Calculated properties

Compound, Symmetry, Case, Method, Remark, Result, expt.
"SiH(NMe2)3 adsorbed on hydroxylated monoclinic HfO2(-111), with 2.3 terminal OH, 2.3 bridging OH and 2.3 H2O per nm²", -, associative (non-dissociative) adsorption at 0.76 nm⁻², ωB97M-V//r²SCAN+rVV10, not checked against measurements, "energy of adsorption, negative when adsorption is favorable -0.99 eV", -
amorphous InGaZnO4 of low density (5.24 g/cm³), -, "O vacancy holding one H (charge 0; as H on metal; the missing O was bonded to 1 In, 1 Ga and 1 Zn; nearest metals Zn at 2.1 Å, Ga at 2.2 Å, In at 2.3 Å, Zn at 2.8 Å and In at 3.0 Å)", HSE06 on r²SCAN geometries, not checked against measurements; a learned potential made the glass; this form is never the stable one in HSE06, "rms width of the whole ESR spectrum from In, Ga and H hyperfine coupling 714.0 mT; second-moment width √M_2 of the full In, Ga and H ESR hyperfine envelope omitting the nucleus with the largest share of M_2 8.2 mT; participation ratio P of the spin distribution (~170-atom cell, whole cell = 1) 0.022", -
"Ru(0001), with a full layer of H in fcc hollows", -, "surface Ru atom (bonded to 2 H and 9 Ru, and to C of the adsorbate; 0.1 Å above the adsorbate-free surface's top heavy atom; one of 2 alike) beside reacted CF (turned into CHF (with H from the slab, on Ru)), coverage 0.99 per nm²", r²SCAN ΔSCF on r²SCAN+rVV10 geometries, "its lab check passed, but had no case like this; other products may be lower", "Ru 3d5/2 binding energy (referenced to the Fermi level, calibrated to one measured line) 279.87 eV; E_B(Ru 3d5/2) − E_B(substrate Ru 3d5/2) -0.12 eV; initial-state Ru 3d5/2 chemical shift referenced to the substrate signal -0.15 eV; final-state (screening) contribution to the Ru 3d5/2 binding energy shift from the substrate line 0.03 eV", -
"m-ZrO₂(1̄11), clean surface", -, "reaction Zr* + 2 BBr3(g) → [2 B in Zr's place, with 2 Br adsorbed]* + ZrBr4(g) at a top Zr atom (originally bonded to 6 O), surface area of 1.33 nm² per cell", r²SCAN+rVV10, not checked against measurements, reaction energy ΔE of the surface conversion -5.76 eV, -
densified non-crystalline SiO₂, -, "one HCl molecule, at the migration bottleneck of one glass model, inside a ring with 8 Si and 8 O members, centred 1.77 Å from the nearest atom before gas insertion, tightest contact 1.71 Å from guest H to host O", PBE0-D3(BJ) on r²SCAN+rVV10 geometries, "not checked against measurements; the glass is a bond-switching model; for the intact gas, which may also react with the glass", "activation energy of permeability (peak of the lowest-barrier path across the glass, gas-phase reference) 1.98 eV; bottleneck energy of the easiest diffusion path through the glass, relative to the most stable site 2.21 eV", -
Pd₂Ga, "Pnma, no. 62", "DFT-r2SCAN optimised structure, b_0 < a_0 < c_0", PBEsol, -, "ρ₀λ product along a (constant mean free path approximation) 21.8 ×10⁻¹⁶ Ω m²; (ρ₀λ)_b, constant mean free path 11.4 ×10⁻¹⁶ Ω m²; ρλ along the c axis at constant λ 10.7 ×10⁻¹⁶ Ω m²; ρλ (constant λ, from direction-averaged σ) 13.2 ×10⁻¹⁶ Ω m²", -
nickel monoaluminide(401) surface, "Pm3̄m, no. 221", "unreconstructed, vicinal to Al-terminated (100), most stable step-edge termination (PBEsol, mid-range chemical potentials), lowest-coordinated atom 8-fold Al, deficit of 0.5 Al atoms per period relative to bulk plus terraces", PBEsol, not checked against measurements, work function 4.20 eV, "NiAl (CsCl structure (B2), Pm-3m): work function = 4.81 eV ((110) face, photoemission low-energy cutoff)"
gaseous tetrakis(ethylmethylamido)hafnium (Hf(NEtMe)4), -, "N atom (bonded to 2 C and Hf; one of 4 alike), free molecule", RPBE ΔSCF on r²SCAN+rVV10 geometries, "its lab check passed, but lacked some of these elements", "N 1s CEBE (vs. vacuum, calibrated to one measured line) 402.70 eV; nitrogen 1s core-electron binding energy shift (ΔCEBE) from N bonded to 3 H in gaseous NH₃ -2.82 eV", -
indium mononitride, -, "substitutional Sb on the In site, 1×10²⁰ cm⁻³ of defects in the +2 charge state, neglecting phonon-carrier scattering", PBEsol (partly with r²SCAN force constants) + T-matrix and Boltzmann transport, the same calculation in r2SCAN missed its lab check on dopants that give free carriers; the host's gap nearly or wholly closes in this functional, average inverse relaxation time for phonon-defect scattering at 0.5 THz (mass term only) 8e-05 ns⁻¹; average inverse relaxation time for phonon-defect scattering at 1 THz (mass term only) 0.0014 ns⁻¹; average inverse relaxation time for phonon-defect scattering at 1.5 THz (mass term only) 0.0079 ns⁻¹; average inverse relaxation time for phonon-defect scattering at 2 THz (mass term only) 0.034 ns⁻¹; average inverse relaxation time for phonon-defect scattering at 3 THz (mass term only) 0.30 ns⁻¹; average inverse relaxation time for phonon-defect scattering at 4 THz (mass term only) 0.34 ns⁻¹, -
amorphous WO₃ with 4.1 OH/nm² (model of the native oxide on W), -, "bis(ethylcyclopentadienyl)ruthenium adsorbed on a full inhibitor layer of (dimethylamino)trimethylsilane (bound by SiMe3(NMe2) + H* → SiC3H9* + C2H7N; 2.7 per nm²), less one molecule per cell,, supercell area 1.46 nm², p_gas = 10 Pa", transition-state theory on rev-vdW-DF2//r²SCAN+rVV10, not checked against measurements; one patch of a glass that a learned potential made; with estimated vibrations, "log10 of the equilibrium site occupancy (fraction of sites) by the intact molecule at 250 °C, neglecting reactions -7.5", -
atomically adsorbed hydrogen on the Si termination of tetragonal MoSi₂(112) after preadsorption of 7.3 Si atoms per nm², -, in-plane cell area 1.24 nm², RPBE//rev-vdW-DF2, the same calculation in rev-vdW-DF2 missed its lab check on clean surfaces; the surface itself rearranges; the layer rearranges into a lower form than its reference; the search may have missed a lower arrangement of the layer, E_form (ref. H₂(g)) -0.34 eV; shift in adsorption energy vs. the clean surface (positive if weaker) 0.13 eV, -
"O-site vacancy in amorphous quaternary In–Ga–Zn–O, In:Ga:Zn = 1:3:6", -, "sample #1 (154 atoms), Fermi level at the CBM, relative to ½O₂", HSE06, a learned potential made the glass; not checked against measurements, "sum of the lowest formation energy and the long-range migration barrier, charge +2 4.59 eV", -
"Si-doped InGaZnO₄ (R3m, 6.25% of Zn sites, 7.7×10²⁰ cm⁻³)", -, "host crystal with unmixed Ga and Zn layers at its undoped r2SCAN lattice constants, regularly spaced neutral dopants on sites with mirror symmetry only, without spin-orbit effects", r2SCAN, not checked against measurements, E_F − E_CBM of the pure host at equal electron concentration with a homogeneous compensating background charge 1.423 eV, -
single Ru adatom on the Cu(100) surface whose outermost layer is one-quarter Zr, -, -, RPBE, "the same calculation in r2SCAN+rVV10 missed its lab check on metal adatoms; a lower site may have been missed; the adatom is metastable, as it's lower once it enters or rearranges the surface; probably depends on the cell's size; the added element's arrangement is assumed", "adatom adsorption energy E_ads (gas-phase atom as zero, negative if bound) -5.076 eV", -
rhenium, "P63/mmc, no. 194", Se solute atom at an Re lattice site near the I2 SF on (0001), PBEsol on r²SCAN geometries, not checked against measurements; the reference site may not be converged, "segregation energy at the site closest to the fault plane (negative = bound) 0.233 eV; ΔE_seg (most favorable site near the fault, negative = segregation favored) -0.068 eV", -
AlO* → Al* + O* on Mo(321), -, -, r²SCAN+rVV10//rev-vdW-DF2, the same calculation in rev-vdW-DF2 missed its lab check, activation energy from the adsorbed reactant 0.85 eV, -